{"compound": "ordered In₀.₅Ga₁.₅Al₂NP₃", "space_group": "#8", "method": "r2SCAN", "volume per atom [Å3/atom]": 18.8}
{"compound": "ordered Ba₀.₂₅Sr₀.₅Ca₀.₂₅O", "space_group": "#123", "method": "rigid-ion Morse (force field)", "volume per atom [Å3/atom]": 17.2}
{"compound": "vanadyl phosphate", "space_group": "#129", "method": "PBEsol", "volume per atom [Å3/atom]": 11.7, "observed": "VPO5 (Pnma): volume = 11.87 Å³/atom (diffraction)"}
{"compound": "ScGa₂F₉", "space_group": "#164", "method": "PBEsol", "remark": "doubtful: two programs disagree under PBEsol", "volume per atom [Å3/atom]": 14.4}
{"compound": "Ir12SnGe3", "space_group": "P-42m", "method": "PET-OMat-S (machine-learned potential)", "volume per atom [Å3/atom]": 15.0}
{"compound": "ordered SiTe₀.₂₅S₁.₇₅", "space_group": "#1", "method": "HSE06+D3(BJ)", "volume per atom [Å3/atom]": 24.6}
{"compound": "chalcopyrite silver indium selenide", "method": "MN15", "volume per atom [Å3/atom]": 27.6, "observed": "volume = 27.00 Å³/atom (diffraction)"}
{"compound": "Zr3Sc5Pb8", "space_group": "Cm", "method": "PET-OMAD-S (machine-learned potential)", "volume per atom [Å3/atom]": 24.3}
{"compound": "TiNb₅Ge₂", "space_group": "#38", "method": "HSE12s", "volume per atom [Å3/atom]": 16.7}
{"compound": "V₂Ga", "space_group": "#69", "method": "PET-MAD-S 1.6 (machine-learned potential)", "volume per atom [Å3/atom]": 13.7}
{"compound": "SrCuO₆I", "space_group": "#149", "method": "r2SCAN", "volume per atom [Å3/atom]": 13.6}
{"compound": "Y₃Sc₅C₂N₂S₄", "space_group": "#8", "method": "PBEsol", "volume per atom [Å3/atom]": 15.7}
{"compound": "Fe₈Co₆MnNi", "space_group": "#69", "method": "PBEsol", "volume per atom [Å3/atom]": 11.0}
{"compound": "Si₄C", "space_group": "#141", "method": "r2SCAN", "volume per atom [Å3/atom]": 15.8}
{"compound": "ordered Zr₀.₅Ti₀.₅C", "space_group": "#166", "method": "r2SCAN", "volume per atom [Å3/atom]": 11.6}
{"compound": "ordered NbMo₀.₂₅W₀.₇₅B", "space_group": "#8", "method": "PBEsol", "volume per atom [Å3/atom]": 12.7}